Calculated properties

formula	symmetry	system	measured	functional	remark	result
Sn2ZnS2Se	Cm	-	-	LDA	-	density 5.451 g/cm³; mean distance to the nearest neighbour 2.428 Å; lattice constant a 15.66 Å; lattice constant b 3.950 Å; lattice constant c 4.391 Å; β of the conventional cell 90.96 °
Ta3Hf4VSi8	Pmm2	-	-	PET-OMat-S (machine-learned potential)	-	volume 16.7 Å³/atom
GaS	P6₃mc	on the lattice of GaSe	unstrained GaS (P63/mmc): smallest direct gap = 3.05 eV	MS2	-	computed smallest direct gap 1.277 eV
Sr2ScMnO5F	Pmmm	-	-	r2SCAN	not the ground state	net moment 0.31 μB/atom
Fe₃CoB₄	Pm	-0.75% biaxial strain in the (001) plane	-	PBE	-	net moment 0.44 μB/atom
CsMgF3	Pm-3m	+0.8% biaxial strain in the (001) plane	-	PBE	-	computed band gap 6.99 eV
LiSbS2	C2/c	-	-	PBEsol	-	volume 19.7 Å³/atom
InGa₂As₃	I4̄m2	+1.2% biaxial strain in the (001) plane	-	PBE	-	energy relative to the unstrained cell 1.835 meV/atom; mean in-plane stress, positive in tension 1.008 GPa
WReS₄	-	ultrathin sheet	-	PBE	-	lattice constant a 3.154 Å; lattice constant b 5.548 Å; mean distance to the nearest neighbour 2.399 Å; height between the outermost atoms 3.271 Å
BN	F-43m	-	band gap = 6.4 eV (cubic)	PBE	-	computed band gap 4.54 eV
Zr₅CuPb₃	P6₃/mcm	+1% biaxial strain in the (0001) plane	-	PBE	-	lattice constant a 8.872 Å; lattice constant c 5.924 Å; density 9.386 g/cm³; mean distance to the nearest neighbour 2.876 Å; shortest distance from Cu to its first shell of neighbours 2.723 Å; longest distance from Cu to its first shell of neighbours 2.962 Å
Cu₂SeBr₂	Pmmm	at 1 GPa	-	rev-vdW-DF2	-	volume 24.9 Å³/atom
hexagonal WC	P6̄m2	-	formation enthalpy = -9.1 kcal/mol (hexagonal)	PBEsol	-	energy of formation -0.24 eV/atom
GaSc₂B₃Sb₆	P3m1	on the lattice of GaAl2B3Sb6	-	r2SCAN	-	density of states within about 0.4 eV of the Fermi level 0.207 states/eV per atom
ordered GaSe₀.₅S₀.₅	-	ultrathin sheet, +4% biaxial strain in its plane	-	HSE06@PBE	doubtful	ionization energy 6.23 eV
cubic TaC	-	-	bulk modulus = 330 GPa	r2SCAN	-	bulk modulus 340 GPa
Co₂PtNiSi₄	Pm	-	-	LDA	-	volume 12.2 Å³/atom
ordered GaTe₀.₂₅Se₀.₂₅S₀.₅	P3m1	-	-	optB88-vdW	-	mean electron mass 0.14 m_e
Y2VCrO6	P4/mmm	-	-	PBE	-	density 5.576 g/cm³; mean distance to the nearest neighbour 2.060 Å; lattice constant a 3.810 Å; lattice constant c 7.731 Å; mean distance from the Y site to its 12 nearest neighbours 2.707 Å
MgZnO2	Cm	+3% biaxial strain in the (001) plane, other dimensions held	-	PET-OMat-S+D3(BJ) (machine-learned potential)	-	energy relative to the unstrained cell 17.92 meV/atom; mean in-plane stress, positive in tension 7.524 GPa
In3GaSe6	R3	-	-	vdW-DF-cx	-	energy of formation -0.50 eV/atom
rock-salt ZrN	Fm3̄m	-	volume = 11.99 Å³/atom (diffraction)	LDA	-	volume 11.6 Å³/atom
Si5CGe4	Imm2	+1.5% biaxial strain in the (001) plane, other dimensions held	-	PBEsol	-	lowest optical phonon at the zone centre (negative if imaginary) 72.14 cm⁻¹
ordered As₂Se₀.₅S₀.₅	Pc	at 2 GPa	-	r²SCAN+D3(BJ)	-	density of states within about 0.4 eV of the Fermi level 0.298 states/eV per atom